orthorhombic Mo2C by DFT-r2SCAN => wavenumber shift per unit pressure of the highest-lying mode 3.2 cm-1/GPa, mode Grüneisen parameter γ(ω_max) 1.41, minimum mode Grüneisen parameter for frequencies at or above 50 cm-1 0.9, volumetric elastic modulus 307 GPa; vs observed: bulk modulus = 307 GPa (by high-pressure x-ray diffraction)
hafnium aluminum carbide (Hf3Al3C5) [P63/mmc] by DFT-r2SCAN => wavenumber shift per unit pressure of the highest-lying mode 4.5 cm-1/GPa, mode Grüneisen parameter γ(ω_max) 1.16, minimum mode Grüneisen parameter for frequencies at or above 50 cm-1 1.06, volumetric elastic modulus 212 GPa
Co3C2O10Se2 [C2/m] by r2SCAN+U => wavenumber shift per unit pressure of the highest-lying mode 4.2 cm-1/GPa, mode Grüneisen parameter γ(ω_max) 0.17, minimum mode Grüneisen parameter for frequencies at or above 50 cm-1 -1.8, volumetric elastic modulus 67 GPa
magnesium indium oxide (MgIn2O4) [P4122] by DFT-r2SCAN => wavenumber shift per unit pressure of the highest-lying mode 6.0 cm-1/GPa, mode Grüneisen parameter γ(ω_max) 1.40, minimum mode Grüneisen parameter for frequencies at or above 50 cm-1 -0.8, volumetric elastic modulus 156 GPa
elpasolite AlNaRb2F6 [Fm-3m] by DFT-r2SCAN => wavenumber shift per unit pressure of the highest-lying mode 8.1 cm-1/GPa, mode Grüneisen parameter γ(ω_max) 0.72, minimum mode Grüneisen parameter for frequencies at or above 50 cm-1 0.51, volumetric elastic modulus 50 GPa
intermetallic MnGaSn [I4/mmm] by DFT-r2SCAN => wavenumber shift per unit pressure of the highest-lying mode 5.3 cm-1/GPa, mode Grüneisen parameter γ(ω_max) 1.64, minimum mode Grüneisen parameter for frequencies at or above 50 cm-1 1.3, volumetric elastic modulus 66 GPa
CdCl2 [R-3m] by r2SCAN+rVV10 => wavenumber shift per unit pressure of the highest-lying mode 11.1 cm-1/GPa, mode Grüneisen parameter γ(ω_max) 1.00, minimum mode Grüneisen parameter for frequencies at or above 50 cm-1 0.16, volumetric elastic modulus 21 GPa
clinopyroxene MgCaGe2O6 by DFT-r2SCAN => wavenumber shift per unit pressure of the highest-lying mode 4.2 cm-1/GPa, mode Grüneisen parameter γ(ω_max) 0.51, minimum mode Grüneisen parameter for frequencies at or above 50 cm-1 0.1, volumetric elastic modulus 103 GPa
vacancy-ordered double perovskite HfCs2I6 by r2SCAN+rVV10 => wavenumber shift per unit pressure of the highest-lying mode 6.2 cm-1/GPa, mode Grüneisen parameter γ(ω_max) 0.60, minimum mode Grüneisen parameter for frequencies at or above 50 cm-1 0.6, volumetric elastic modulus 14 GPa
Cu2C3S3 [P-1] by DFT-r2SCAN => wavenumber shift per unit pressure of the highest-lying mode 5.2 cm-1/GPa, mode Grüneisen parameter γ(ω_max) 0.16, minimum mode Grüneisen parameter for frequencies at or above 50 cm-1 -0.6, volumetric elastic modulus 46 GPa
MoO3 [R3c] by DFT-r2SCAN => wavenumber shift per unit pressure of the highest-lying mode -2.3 cm-1/GPa, mode Grüneisen parameter γ(ω_max) -0.06, minimum mode Grüneisen parameter for frequencies at or above 50 cm-1 -0.4, volumetric elastic modulus 29 GPa
barium cobalt oxide (Ba3CoO5) [I4/mcm] by r2SCAN+U => wavenumber shift per unit pressure of the highest-lying mode 5.1 cm-1/GPa, mode Grüneisen parameter γ(ω_max) 0.55, minimum mode Grüneisen parameter for frequencies at or above 50 cm-1 0.16, volumetric elastic modulus 77 GPa